DFT results

Formula, Space group, Case, experiment, Functional, Result
chantalite (Al2CaH4O8Si), -, -, -, DFT-r2SCAN, ΔH_f -2.5 eV/atom
Ni5Pt3, R-3m, (0001) surface, -, DFT-r2SCAN, surface energy σ 1.9 J/m2
(100)-oriented CdLu5O18Sc5Si surface, "Pc, #7", -, -, DFT-r2SCAN, surface energy σ 1.1 J/m2
(3-2-12)-oriented F6SbTl surface, "R-3, #148", -, -, r2SCAN+rVV10, surface energy σ 0.3 J/m2
CuZrNS, R-3m, -, -, DFT-r2SCAN, B_0 147 GPa
Al4Br5PS2, "Cmc2_1, #36", -, -, "an optimally tuned hybrid (PBE-based, with a spin-orbit correction)", excess of the minimum direct energy gap over E_g as predicted by the optimally tuned hybrid 0.15 eV
TiTaW3Cd, P4/nmm, -, -, DFT-r2SCAN, mean surface energy of the equilibrium morphology 1.50 J/m2; dominant facet family's share of the equilibrium crystal shape (ECS) area 62 %; ECS flatness 3.25; elongation ratio of the Wulff shape 1; particle sphericity from the Wulff construction 0.73; energy of formation for a particle 5 nanometres in size 0.201 eV/atom
As4Zr5, "P6_3/mcm, #193", -, -, DFT-r2SCAN, B_0 133 GPa
(211)-oriented CGa2ReW3 surface, "Fd-3m, #227", -, -, DFT-PBEsol, surface energy σ 2.0 J/m2
F4Ge11Se20, "P-4, #81", -, -, r2SCAN+rVV10, G 11 GPa; Young's modulus of elasticity 27 GPa
(111)-oriented B2N4NdY surface, "P1, #1", -, -, DFT-r2SCAN, surface energy σ 1.5 J/m2
Al2Ir3Ta, "Pmma, #51", -, -, DFT-r2SCAN, cell volume per atom 15 A^3/atom
Ge3Mg2O8, "P4_332, #212", "element: Mg, temperature: 1200, vacancies: 2", -, "PET-MAD, by classical dynamics", "log10 of the Mg tracer diffusion coefficient (or its upper bound) at 1200 K with 2% Mg vacancies, from MD with a universal interatomic potential -6.43 cm²/s; log₁₀ σ_Mg (ionic, 1200 K, 2% of Mg sites vacant, universal-potential MD, value or upper limit) -1.23 S/cm; Arrhenius activation energy of magnesium diffusivity with 2% of magnesium sites unoccupied from MD simulations using a foundation potential 0.43 eV"
AcSe2, P21/c, -, -, r2SCAN+rVV10, B_0 64 GPa
Al3C3N7, "R3, #146", -, -, DFT-r2SCAN, cell volume per atom 14 A^3/atom
AgBr6Cl5Ga6, "P1, #1", -, -, DFT-r2SCAN, largest principal effective mass of holes 3.52 m0; separation ΔE between the top valence band and the next lower band at the hole band edge 0.87 eV; minimum energy spacing between the highest and second-highest valence bands near the band edge 0.72 eV; absolute VBM offset between spin channels 0.00 eV
C4HfTi2W, "P6_3/mmc, #194", -, -, DFT-r2SCAN, cell volume per atom 11 A^3/atom
O9Si4Sr, "Ima2, #46", -, -, DFT-r2SCAN, net spin moment 0.0 μ_B/atom
ScCo2As, Fm-3m, -, -, DFT-r2SCAN, largest site-resolved magnetic moment 1.24 μ_B; net magnetization 0.45 T; spin polarization ratio at the Fermi energy (absolute value) 100 %; energy advantage of parallel spin alignment over the best alternative arrangement 159 meV per magnetic atom
BeIn2O4, "Pnma, #62", "neutral O vacancy (VO), O-rich limit", -, DFT-r2SCAN, energy of formation 4.3 eV
H10MgRb2Si2Zn2, "C2/c, #15", -, -, DD-RSH-CAM with spin-orbit coupling, calculated E_gap 4.3 eV
Mg2RhGa, Fm-3m, -, -, r2SCAN+rVV10, net spin moment 0.0 μ_B/atom
Ge4K8O15Zn4, "P2_1, #4", -, -, "derived from HSE06, and from the study of self-trapping (r2SCAN, with the carrier's self-interaction removed), with any spin-orbit correction", "calculated bandgap with any SOC correction, minus the depth of the hole polaron level 1.93 eV"
Li4N6Si2Sr3, "C2/m, #12", -, -, PBE0, calculated E_gap 3.9 eV
In4SSe5, "I-4m2, #119", Cu interstitial defect (Cu_i), -, DFT-r2SCAN, ΔV on adding one Cu atom -1.0 Å3; ΔM_tot of the cell on adding one Cu atom 0.00 μ_B
MoS4W, "Pnma, #62", -, "Mo0.5W0.5S2 (alloy, P63/mmc): smallest direct gap = 1.86 eV (300 K, A exciton transition energy, exciton binding not added); MoS4W (alloy, P63/mmc): band gap = 1.4 eV (photoluminescence at ambient conditions)", DFT-HSE06, "calculated smallest direct band-gap energy E_g,dir 2.11 eV; calculated band gap including spin-orbit coupling 1.62 eV"
Y9CN5F6, Cm, -, -, DFT-r2SCAN, net spin moment 0.0 μ_B/atom
Al2Ni3Te, "R-3m, #166", -, -, DFT-r2SCAN, cell volume per atom 14 A^3/atom
O3PtSr2, "Ama2, #40", -, -, DFT-HSE06, calculated E_gap 2.6 eV
(010)-oriented BiGaHf2O16Ti4 surface, "P-1, #2", -, -, band alignment in G0W0 (on r2SCAN's bands), "E_vac − E_VBM at the G0W0 level 8.98 eV; E_vac − E_CBM (G0W0, most stable face) 5.28 eV"
GeO8Rh2Zn3, "C2/m, #12", -, -, DFT-r2SCAN, B_0 187 GPa
(001)-oriented B2O4Sr surface, "Pbcn, #60", -, -, DFT-r2SCAN, ionization potential 6.2 eV